{"formula": "Cs2SiF6", "sg": "Fm-3m", "lab value": "volume = 19.52 Å³/atom (diffraction)", "xc": "DFT (r2SCAN)", "atomic volume [Å3/atom]": 19.4}
{"formula": "wurtzite SiGe", "case": "Al_Si center, 1 in 18", "xc": "DFT-LDA", "remark": "doubtful: it includes the strain energy of another functional's geometry", "substitution energy E_sub [eV]": 0.32}